Simulation summary

## Hf2ZrNb3N6 (P3m1), +1% biaxial strain in the (0001) plane
MACE-MPA-0 (machine-learned potential) results
cell volume per atom: 12 Å^3/atom

## NaSn2As2 (R-3m)
rev-vdW-DF2 results
cell volume per atom: 26 Å^3/atom
expt.: volume = 25.55 Å³/atom (diffraction)

## barium manganese trioxide (No. 160), +3% biaxial strain in the (0001) plane
DFT-r2SCAN results
cell volume per atom: 14 Å^3/atom
expt.: unstrained BaMnO3 (P63/mmc): volume = 13.54 Å³/atom (diffraction)

## scandium bismuth manganese oxide (ScBiMn<sub>2</sub>O<sub>6</sub>) (No. 146), +1.2% uniaxial strain along [0001]
MACE-MPA-0 (machine-learned potential) results
cell volume per atom: 12 Å^3/atom

## ordered Si<sub>0.5</sub>Ge<sub>0.3</sub>Sn<sub>0.2</sub> (No. 160), at 2 GPa
DFT (LDA) results
cell volume per atom: 22 Å^3/atom

## HfVSSe<sub>3</sub> (No. 156), -2% uniaxial strain along [11-20]
PBE+D3(BJ) results
cell volume per atom: 21 Å^3/atom

## PbBaO<sub>2</sub>S (No. 123)
PBE+D3 results
cell volume per atom: 21 Å^3/atom

## ordered WS<sub>1.5</sub>Te<sub>0.5</sub> (No. 156), -1.2% uniaxial strain along [1-100]
SevenNet-l3i5+D3(BJ) (machine-learned potential) results
cell volume per atom: 19 Å^3/atom

## Sr2BiNbO6 (P4/mmm)
MACE-MPA-0 (machine-learned potential) results
cell volume per atom: 16 Å^3/atom

## lead tin zirconium oxide (PbSnZr<sub>2</sub>O<sub>6</sub>) (No. 123)
DFT-PBE results
cell volume per atom: 15 Å^3/atom

## Pd-Ir compound PdIr (No. 166), -2.4% biaxial strain in the (0001) plane
PET-OMat-S (machine-learned potential) results
cell volume per atom: 14 Å^3/atom

## yttrium gallium aluminum nitride (YGa<sub>2</sub>AlN<sub>4</sub>) (No. 6)
DFT-PBE results
cell volume per atom: 13 Å^3/atom

## rock-salt KCl (Fm-3m)
DFT-PBEsol results
cell volume per atom: 30 Å^3/atom
expt.: volume = 30.94 Å³/atom (diffraction)

## ordered W<sub>0.5</sub>Mo<sub>0.5</sub>Se<sub>2</sub> (No. 187), +2% biaxial strain in the (0001) plane
SevenNet-l3i5+D3(BJ) (machine-learned potential) results
cell volume per atom: 21 Å^3/atom

## LT-PtTiGe, +1% biaxial strain in the (111) plane
DFT-PBE results
cell volume per atom: 18 Å^3/atom

## rock-salt CdTe (Fm-3m), +0.5% biaxial strain in the (001) plane
SevenNet-l3i5 (machine-learned potential) results
cell volume per atom: 29 Å^3/atom
expt.: unstrained CdTe (F-43m): volume = 34.01 Å³/atom (diffraction)

## Ag<sub>4</sub>SrPSb (No. 160), -3% biaxial strain in the (0001) plane
DFT-PBEsol results
cell volume per atom: 20 Å^3/atom

## ordered In<sub>0.25</sub>Ga<sub>0.75</sub>Te (No. 156), +3% biaxial strain in the (0001) plane
MACE-MPA-0+D3(BJ) (machine-learned potential) results
cell volume per atom: 32 Å^3/atom

## ordered Sn<sub>0.25</sub>Si<sub>0.75</sub> (No. 156), at 3 GPa
DFT-r2SCAN results
cell volume per atom: 23 Å^3/atom

## ordered Mg<sub>0.5</sub>Zn<sub>0.5</sub>O (No. 26), +1% uniaxial strain along [100]
PET-OMat-S+D3(BJ) (machine-learned potential) results
cell volume per atom: 12 Å^3/atom

## lanthanum yttrium oxide (La<sub>5</sub>YO<sub>9</sub>) (No. 8), -1.2% biaxial strain in the (010) plane
MACE-MPA-0 (machine-learned potential) results
cell volume per atom: 16 Å^3/atom

## Hf3Si3N8 (P-6)
DFT-r2SCAN results
cell volume per atom: 13 Å^3/atom

## Au-In compound AuIn (No. 123)
DFT-PBE results
cell volume per atom: 21 Å^3/atom

## hafnium orthosilicate (No. 46), at 3 GPa
MACE-MPA-0+D3(BJ) (machine-learned potential) results
cell volume per atom: 19 Å^3/atom
expt.: HfSiO4 (I41/amd) at ambient pressure: volume = 10.73 Å³/atom (diffraction)

## ordered Ta<sub>0.5</sub>Nb<sub>0.5</sub>N (No. 25)
DFT-PBE results
cell volume per atom: 11 Å^3/atom

## manganese ruthenium platinum arsenide (Mn<sub>2</sub>RuPtAs<sub>2</sub>) (No. 31)
MACE-MPA-0 (machine-learned potential) results
cell volume per atom: 16 Å^3/atom

## ordered InP<sub>0.5</sub>As<sub>0.25</sub>Sb<sub>0.25</sub> (No. 8)
DFT-PBEsol results
cell volume per atom: 28 Å^3/atom

## wurtzite gallium(III) arsenide (No. 186), +1.5% uniaxial strain along [0001]
DFT-r2SCAN results
cell volume per atom: 23 Å^3/atom
expt.: unstrained GaAs (F-43m): volume = 22.59 Å³/atom (diffraction)

## ordered Zn<sub>0.5</sub>Cd<sub>0.5</sub>WO<sub>4</sub> (No. 3)
DFT-r2SCAN results
cell volume per atom: 12 Å^3/atom

## LiCrS2 (C2/m)
DFT-PBEsol results
cell volume per atom: 15 Å^3/atom
expt.: LiCrS2 (P-3m1): volume = 15.57 Å³/atom (diffraction)

## tetragonal hafnium dioxide, +2% uniaxial strain along [001]
DFT-PBEsol results
cell volume per atom: 11 Å^3/atom
expt.: unstrained HfO2 (P21/c): volume = 11.53 Å³/atom (diffraction)

## TiCdNSb (No. 156)
PET-OMat-S (machine-learned potential) results
cell volume per atom: 23 Å^3/atom